{"formula": "CoNiSi4", "sg": "R-3m", "case": "-1.6% isotropic strain within the (0001) plane", "xc": "PET-MAD-S 1.6 (machine-learned potential)", "volume [Å³/atom]": 12.4}
{"formula": "AlB3P4", "sg": "P-43m", "case": "+4.5% axial strain in the [111] direction", "xc": "MACE-MPA-0 (machine-learned potential)", "volume [Å³/atom]": 13.7}
{"formula": "W3MoSi8", "sg": "Cmmm", "xc": "r²SCAN", "volume [Å³/atom]": 13.4}
{"formula": "PtCu2Al3", "sg": "P4/mmm", "xc": "EAM (force field)", "volume [Å³/atom]": 14.8}
{"formula": "SnSbF", "sg": "P-6m2", "xc": "optB88-vdW", "volume [Å³/atom]": 22.1}
{"formula": "Cu2InAlO4", "sg": "C2/m", "case": "+1% isotropic strain within the (001) plane", "xc": "RPBE", "volume [Å³/atom]": 12.8}
{"formula": "WZr2SnTe8", "sg": "Pm", "case": "at 4 GPa", "xc": "rev-vdW-DF2", "volume [Å³/atom]": 27.3}
{"formula": "BaZr3O6", "sg": "R32", "xc": "LDA", "volume [Å³/atom]": 13.3}
{"formula": "HfGe3Si2N8", "sg": "Pm", "xc": "GGA-PBEsol", "volume [Å³/atom]": 12.4}
{"formula": "Ba2LuAg3O6", "sg": "P4/mmm", "xc": "GGA-PBEsol", "volume [Å³/atom]": 16.5}
{"formula": "Al2SeS", "sg": "R3m", "xc": "PBEsol+D3(BJ)", "volume [Å³/atom]": 22.3}
{"formula": "In2AuSb3", "sg": "Imm2", "xc": "GGA-PBEsol", "volume [Å³/atom]": 32.4}
{"formula": "wurtzite SiC", "case": "-0.75% axial strain in the [11-20] direction", "xc": "GGA-PBEsol", "volume [Å³/atom]": 10.3, "experimental value": "unstrained SiC (P63mc): volume = 10.34 Å³/atom (diffraction)"}
{"formula": "Co3Ni2Si10", "sg": "C2/m", "case": "-1% uniaxial strain along [100]", "xc": "LDA", "volume [Å³/atom]": 12.2}
{"formula": "InAlN2", "sg": "P-6m2", "xc": "GGA-PBEsol", "volume [Å³/atom]": 12.6}
{"formula": "AlBAsSb", "sg": "R3m", "xc": "PET-OMat-S (machine-learned potential)", "remark": "doubtful: it relaxed to a cell whose proportions differ from the given one's by over 8%", "volume [Å³/atom]": 20.9}